Calculated properties

r2SCAN predicts that triclinic MnCoPd2Ni8 [P-1] (+2.4% biaxial strain in the (001) plane) (remark: doubtful: the run may have ended in a false, metastable or unconverged electronic or spin state) has a density of states within about 0.4 eV of the Fermi energy of 0.909 states/eV per atom, a spin polarization P close to the Fermi level of -67.18 %, a strain energy of 15.08 meV atom⁻¹ and an average of the two in-plane principal stresses (tension taken as positive) of 7.633 GPa.
HSE06+D3 predicts that orthorhombic HCl [Pnma] (at 3 GPa) has a calculated E_g^dir of 7.405 eV and a directionally averaged hole effective mass (harmonic mean) of 1.193 mₑ.
PET-OMat-S (machine-learned potential) gives tetragonal Ni2CuIn [P4/mmm] a ΔH_f of -0.1 eV/atom.
PBEsol+DMFT predicts that NiAs-type NbS [P6_3/mmc] has a maximum dynamically screened moment of a d shell in the paramagnetic state of 0.119 μ_B, a maximum equal-time d-shell moment of 1.693 μ_B and a quasiparticle mass renormalization of 1.126.
optB88-vdW gives AgCu2AsSe4 [P-42m] a mean atomic volume of 22 Å³ per atom.
PBEsol gives ZnN2O6 [Pa-3] (-2.4% uniaxial strain along [110]) (remark: doubtful) an electron effective mass of 7.82 mₑ.
BEEF-vdW predicts that monoclinic Ga3PAs2 [C2/m] (C2/m order with 50% unlike pairs) has a density of states within about 0.4 eV of the Fermi energy of 0.490 states/eV per atom and an E − E(C2/m order, 56% unlike pairs) of -4.811 meV atom⁻¹.
HSE06 predicts that BeHg4Te5 [I-4] (+0.8% biaxial strain in the (001) plane) has a calculated band gap of 0.6 eV.
AM05 gives Y2Ga3 [Cmcm] a density of states within about 0.2 eV of the Fermi energy of 0.614 states/eV per atom.
LDA predicts that cubic Co3Si [Pm-3m] (spins alternating (111) planes) has a magnetization M of 0.0 μB/atom.
PBEsol predicts that monoclinic Y4SnTe4 [C2/m] (+1.5% biaxial strain in the (100) plane, other dimensions held) has a density of states within about 0.2 eV of the Fermi energy of 0.149 states/eV per atom, a strain energy of 3.435 meV atom⁻¹ and an average of the two in-plane principal stresses (tension taken as positive) of 1.257 GPa.
HSE06 gives tetragonal MnFe4Co2Pd [P4/mmm] a density of states within about 0.4 eV of the Fermi energy of 0.436 states/eV per atom, a spin polarization P close to the Fermi level of -39.99 % and a maximum local spin moment of 3.711 μ_B.
HSE06 gives monoclinic Na2ScCrSe4 [P2/m] (spins 120° spiral) a maximum local spin moment of 3.118 μ_B and an energy relative to the ferromagnetically initialized state of 17.40 meV per Cr atom.
HSE06 predicts that tetragonal Sn3Te [P4/mmm] (remark: doubtful) has a density of states within about 0.2 eV of the Fermi energy of 0.370 states/eV per atom and an average v_F of 9.866 10⁵ m/s.
Experimentally, CuWO3F2 (P21/m) has a = 5.223, b = 9.599, c = 3.67 Å (cell quoted from ICSD 60759, on the paper's own axes). r2SCAN predicts that monoclinic CuWO3F2 [P2_1/m] (at 4 GPa) has a lattice parameter a of 3.674 Å, a b-axis length of 9.382 Å, a cell parameter along the c axis of 5.183 Å, a D_calc of 6.487 g cm⁻³, an average nearest-neighbor distance ⟨d_NN⟩ of 1.848 Å and a min. O–1NN distance of 1.759 Å.
r²SCAN+D3(BJ) predicts that orthorhombic CTe2 [Cmce] (at 6 GPa) has a lattice parameter a of 5.698 Å, a b-axis length of 5.651 Å, a cell parameter along the c axis of 8.586 Å, a D_calc of 6.420 g cm⁻³, an average nearest-neighbor distance ⟨d_NN⟩ of 1.929 Å and a min. C–1NN distance of 1.929 Å.
HSE06 predicts that orthorhombic Cu2SnS2Se [Cmc2_1] (remark: doubtful: it includes the strain energy of another functional's geometry) has a ΔH_f of -0.4 eV/atom.
PBEsol predicts that rhombohedral TiGaBr6 [R-3] has a D_calc of 4.776 g cm⁻³, an average nearest-neighbor distance ⟨d_NN⟩ of 2.528 Å, a lattice parameter a of 6.435 Å, a cell parameter along the c axis of 17.36 Å and a mean bond length between the Br site and its 2 nearest neighbours of 2.573 Å.
Experimentally, Nb3B4 (Immm) has a volume of 10.97 Å³/atom (diffraction). PET-OMat-S (machine-learned potential) gives orthorhombic Nb3B4 [Immm] a mean atomic volume of 11 Å³ per atom.
PET-MAD-S 1.6 (machine-learned potential) gives Y4ZrN5 [I4/m] a G_VRH of 131.2 GPa, an isotropic Young's modulus in the Voigt–Reuss–Hill (VRH) scheme of 309.8 GPa, a single-crystal elastic constant C11 of 338.8 GPa, a single-crystal elastic constant C12 of 73.79 GPa, a single-crystal elastic constant C13 of 72.20 GPa and a single-crystal elastic constant C33 of 339.5 GPa.
HSE06 gives hexagonal EuCuBi [P6_3/mmc] a density of states within about 0.2 eV of the Fermi energy of 0.042 states/eV per atom, a spin polarization P close to the Fermi level of 86.91 % and a maximum local spin moment of 6.717 μ_B.
r2SCAN predicts that Ca2B2SiO7 [P-421m] (+2% uniaxial strain along [100]) (remark: doubtful) has a directionally averaged hole effective mass (harmonic mean) of 6.621 mₑ.
r2SCAN predicts that rhombohedral Hf2MnCo3 [R-3m] (remark: doubtful) has a G_VRH of 77.83 GPa, an isotropic Young's modulus in the Voigt–Reuss–Hill (VRH) scheme of 201.2 GPa, a single-crystal elastic constant C11 of 291.4 GPa, a single-crystal elastic constant C12 of 109.2 GPa, a single-crystal elastic constant C13 of 95.74 GPa and a single-crystal elastic constant C33 of 270.4 GPa.
PET-OMat-S (machine-learned potential) predicts that ScCuPb [P63mc] (remark: without LO-TO splitting) has a maximum zone-center phonon frequency (no LO-TO splitting) of 225 1/cm.
vdW-DF predicts that tetragonal Sc4ZnCuGa2 [P4/mmm] has a density of states within about 0.2 eV of the Fermi energy of 0.799 states/eV per atom.
SevenNet-0 (machine-learned potential) predicts that monoclinic Hf2TaWC4 [C2/m] has a G_VRH of 109.4 GPa, an isotropic Young's modulus in the Voigt–Reuss–Hill (VRH) scheme of 291.5 GPa, a polycrystalline Poisson's ratio ν (Hill average) of 0.333, an isotropic aggregate V_P of 5.630 km/s, a S-wave velocity of the polycrystalline material of 2.820 km/s and an elastic-constant Debye temperature T_D of 415.8 K.
PBEsol predicts that cubic TiAg2Al [Fm-3m] (remark: without LO-TO splitting) has a maximum zone-center phonon frequency (no LO-TO splitting) of 232 1/cm.
PBEsol predicts that trigonal In3Ga4BSb8 [P3m1] (+2.4% uniaxial strain along [11-20], other dimensions held) has a strain energy of 3.667 meV atom⁻¹ and a uniaxial stress (+ tensile, − compressive) of 1.864 GPa.
HSE06 gives monoclinic ZrVSi2O7 [C2] (spins ferromagnetic) a magnetization M of 0.3 μB/atom.
PBEsol gives monoclinic Ti2Co7 [C2/m] (remark: doubtful: it relaxed to a cell whose proportions differ from the given one's by over 8%) a mean atomic volume of 11 Å³ per atom.
Experiment gives Al4SiC4 (P63mc) a band gap of 2.5 eV (hexagonal wurtzite-type Al4SiC4, phase modulated spectroscopic ellipsometry). BLYP predicts that α-Al4SiC4 has a calculated band gap of 1.4 eV.
PBEsol+DMFT predicts that VSeS [Pm] (on the lattice of TaSeS) has a calculated band gap of 0.0 eV.